* Fe3PbTe2 (P63/mmc, hexagonal): HSE06 calculated band gap 0.00 eV
* FePtCu2 (I-4m2, tetragonal): PBEsol+SOC density of states within about 0.2 eV of the Fermi level 0.768 states/eV per atom, largest spin moment on one atom 2.877 μB, largest orbital moment on one atom, in size 0.074 μB
* Cu5Ag4 (I4/m, tetragonal), keeping the Pd5Ag4 lattice: r2SCAN density of states within about 0.2 eV of the Fermi level 0.327 states/eV per atom
* CrBi4Te7 (C2/m, monoclinic): PBEsol+DMFT largest lasting moment of a d shell in the paramagnet 4.007 μB, largest instantaneous moment of a d shell 4.129 μB
* CrPd6In (P4/mmm): PBEsol lattice constant a 3.900 Å, lattice constant c 7.829 Å, density 11.23 g/cm³, mean distance to the nearest neighbour 2.715 Å, shortest distance from Cr to its first shell of neighbours 2.700 Å, longest distance from Cr to its first shell of neighbours 2.758 Å
* RhNiZnGa (F-43m, cubic), under biaxial strain of +3.6% in the (110) plane: r2SCAN volume 13.1 Å³/atom
* AgHf2N3 (P-3m1, trigonal): PET-OMAD-S+D3(BJ) (machine-learned potential) lowest optical phonon at the zone centre (negative if imaginary) -69.82 cm⁻¹
* PbSnO3 (R-3, rhombohedral), +1.5% uniaxial deformation along [1-100]: PBEsol calculated band gap 2.61 eV [experiment: unstrained PbSnO3 (Fd-3m): band gap 2.8 eV (powder, UV-vis diffuse reflectance)]
* Sr2ScNbO6 (Fm-3m, cubic): LAK calculated smallest direct gap 3.277 eV
* Li3MgRh4Zn4 (Cm): PET-OMat-S (machine-learned potential) shear modulus (Hill average) 38.52 GPa, Young's modulus (Hill average) 102.2 GPa, Poisson's ratio (Hill average) 0.327, longitudinal speed of sound in a polycrystal 4.579 km/s, transverse speed of sound in a polycrystal 2.320 km/s, elastic Debye temperature 322.1 K
* YLuN2 (P-3m1, trigonal), P = 16 GPa: r2SCAN volume 13.0 Å³/atom
* Ba2ScFeO6 (Fm-3m, cubic): SevenNet-l3i5 (machine-learned potential) volume 13.6 Å³/atom
* InAlTeSe2 (Cm, monoclinic), keeping the InAlTeS2 lattice: HSE06+D3(BJ) calculated band gap 1.16 eV
* InGa3BP5 (R3m, rhombohedral): r2SCAN electron effective mass 0.20 m_e
* RuCuP (F-43m): PBEsol density of states within about 0.2 eV of the Fermi level 0.491 states/eV per atom, mean Fermi velocity 6.125 10⁵ m/s, shear modulus (Hill average) 66.27 GPa, Young's modulus (Hill average) 179.9 GPa, elastic constant C11 294.4 GPa, elastic constant C12 168.4 GPa
* CaAuF5 (P-1, triclinic): PBEsol (remark: without LO-TO splitting) highest zone-center phonon 598 cm-1